Computed values

Ba2C3 in Pnnm, orthorhombic / HSE06 / theoretical smallest valence-to-conduction band gap at the same k-point: 1.662 eV / hole effective mass (harmonic mean over directions): 0.933 m_e
Ni2V2O7 in C2/c / PBEsol (remark: not the ground state) / atomic volume: 12.8 Å3/atom [experimental value: Ni2V2O7 (P21/c): volume = 11.33 Å³/atom (diffraction)]
Li2Al2SeS3 in Amm2, orthorhombic, ordering with P1 symmetry, 50% of pairs unlike / HSE06 / atomic volume: 20.6 Å3/atom
NiGaF5 in Immm, orthorhombic / r2SCAN (remark: doubtful) / electron effective mass m*: 5.51 m_e
CoNiCl6 in P-31m, trigonal, +3% uniaxial deformation along [0001] / r2SCAN+rVV10 / magnetic moment: 0.12 μB per atom
SrCaPb in Pnma, +1.2% shear strain between [010] and [001] / mBJ / electron effective mass m*: 0.28 m_e
FeRhF5 in C2/c, monoclinic / PBE+U / a: 8.692 Å / lattice parameter b: 6.532 Å / length of lattice vector c: 7.517 Å / angle between the a and c axes of the conventional cell: 115.2 °
NiB2SiO6 in R-3, rhombohedral / GAM / maximum spin magnetic moment on a single atom: 1.596 μB
CuAgAl2S3Te in Cm, monoclinic / sX-LDA / theoretical band gap: 1.63 eV
MgLa3S in Pmmm, orthorhombic / PBEsol / atomic volume: 31.5 Å3/atom
Zr3Ru2Pt in P4/mmm, +1% biaxial strain in the (001) plane / r2SCAN-L (remark: doubtful) / elastic strain energy: 2.754 meV per atom
Zr2Ti4GeAs2 in Amm2, orthorhombic, +2% biaxial strain parallel to (001) / r2SCAN / elastic strain energy: 9.373 meV per atom / average in-plane stress (σ_xx + σ_yy)/2 (tensile > 0): 4.204 GPa
Rh5Pt4 in I4/mmm, +1.5% uniaxial strain along [110] / TM / electronic density of states near the Fermi level (within about 0.2 eV): 1.765 states/eV per atom
C6H6Se4 in P21, monoclinic, at a pressure of 0.5 GPa / HSE06+D3 / theoretical smallest valence-to-conduction band gap at the same k-point: 1.690 eV
NaIn2I3 in Immm, orthorhombic / SevenNet-0 (machine-learned potential) / ΔE_f: -0.85 eV per atom
La4SbAs2Te in P2/m, monoclinic / PBEsol (remark: without LO-TO splitting) / highest phonon wavenumber at q = 0 (without LO–TO splitting): 164 cm⁻¹
C12H10P2Te2 in P1, triclinic, at a pressure of 2 GPa / rVV10 / a: 4.186 Å / lattice parameter b: 9.109 Å / length of lattice vector c: 9.341 Å / density ρ: 2.561 g/cm3 / average nearest-neighbour interatomic distance: 1.305 Å / distance from tellurium to the closest atom in its first coordination shell: 2.138 Å
BaCuTeO6 in P-31m, trigonal / MS-PBEl (remark: doubtful: it includes the strain energy of another functional's geometry) / ΔE_f: -1.02 eV per atom
tungsten disulfide (WS2) in P-6m2, hexagonal, +1.5% biaxial strain parallel to (0001) / HSE06+D3 / atomic volume: 18.9 Å3/atom [experimental value: unstrained WS2 (R3m): volume = 17.74 Å³/atom (diffraction)]
Mn3Zn in R-3m, rhombohedral / PBEsol / atomic volume: 11.1 Å3/atom
1T-NbSe2 in P-3m1, -1.2% uniaxial strain along [11-20] / LDA / electronic density of states near the Fermi level (within about 0.2 eV): 0.528 states/eV per atom / mean carrier speed at the Fermi energy: 5.331 10⁵ m/s / elastic strain energy: 1.420 meV per atom / σ_uniaxial (tensile > 0): -1.834 GPa
GeHf5N8 in F-43m, cubic / PET-OMAD-S (machine-learned potential) (remark: without LO-TO splitting) / highest phonon wavenumber at q = 0 (without LO–TO splitting): 810 cm⁻¹
NbRh2 in I4/mmm, tetragonal / PBEsol / elastic modulus C13: 192.7 GPa / elastic modulus C33: 398.2 GPa / elastic modulus C44: 133.9 GPa / Poisson's ratio (Hill): 0.335 / longitudinal sound speed in the polycrystalline material: 5.764 km s⁻¹ / v_t (polycrystal): 2.872 km s⁻¹
Li2HgSnS2Te2 in Ama2, orthorhombic / B3PW91 / theoretical band gap: 0.59 eV